DFT results

formula; symmetry; method; result; lab value
Ba₂CoSbO₆; I4/mmm, No. 139; r2SCAN+U; energy of formation -2.3 eV/atom; -
BaAl₂Se₄; I422, No. 97; r2SCAN; volume 29 Å³/atom; -
U₂CoNiSn₂; P4̄m2, No. 115; PBE; "largest atomic moment 1.67 μB; magnetisation 0.00 T; size of the spin polarisation at Fermi level 0.0 %"; -
Heusler Ni₂MnSn; Fm3̄m, No. 225; PBE; energy of formation -0.1 eV/atom; formation enthalpy -118.8 kJ/mol (298 K, direct reaction calorimetry)
Nb₂Mo₂Co₇Ga₄; P4̄2₁m, No. 113; r2SCAN; energy of formation -0.2 eV/atom; -
Li₂SrGeO₄; Ama2, No. 40; HSE06; energy of formation -2.3 eV/atom; -
ZrSnS₄; P3̄m1, No. 164; r2SCAN+rVV10; calculated band gap 1.2 eV; -
VRh3Ga2; P-3m1; PBE; energy of formation -0.5 eV/atom; -
Heusler Au₂ZrIn; -; r2SCAN; bulk modulus 139 GPa; -
RbLaHf₂O₆; R3, No. 146; HSEsol; net moment 0.0 μB/atom; -
Zr2TeBr6; C2/m; r2SCAN; net moment 0.0 μB/atom; -
AuCrTe₄; P2/m, No. 10; r2SCAN; net moment 0.0 μB/atom; -
TlCl; Cmcm, No. 63; HSE06; calculated band gap 3.2 eV; TlCl (Pm-3m): band gap 3.2 eV (single crystal, luminescence excitation spectra)
K₂NiPt₂Se₄; Fmmm, No. 69; HSE06; calculated least direct gap 1.55 eV; -
Ta₂RuPdSn₂; I4̄2d, No. 122; PBE; energy of formation -0.2 eV/atom; -
VNi₂Sb₃; Cmcm, No. 63; r2SCAN+rVV10; lead of parallel spins over the best other order -229 meV per magnetic atom; -
Eu₂YBe₂Si₄; P3̄m1, No. 164; r2SCAN; "largest atomic moment 6.73 μB; magnetisation 0.97 T; size of the spin polarisation at Fermi level 43 %; lead of parallel spins over the best other order 9 meV per magnetic atom"; -
TlAl₄As₅; I4̄, No. 82; HSE06; calculated least direct gap 2.00 eV; -
Ni₂ZnB; Cmcm, No. 63; r2SCAN; bulk modulus 187 GPa; -
NaMn₂AsS; P2/m, No. 10; r2SCAN; energy of formation -0.8 eV/atom; -
Ti2WN3; P-62m; r2SCAN; energy of formation -1.3 eV/atom; -
YCuS₂; Pnma, No. 62; PBE; energy of formation -1.4 eV/atom; -
Si₂P₂S; Cc, No. 9; HSEsol; "calculated least direct gap 2.21 eV; density 2.57 g/cm³"; -
CaNi2Pt3; P6/mmm; r2SCAN; "largest atomic moment 0.50 μB; magnetisation 0.00 T; size of the spin polarisation at Fermi level 0.0 %; lead of parallel spins over the best other order -13 meV per magnetic atom"; -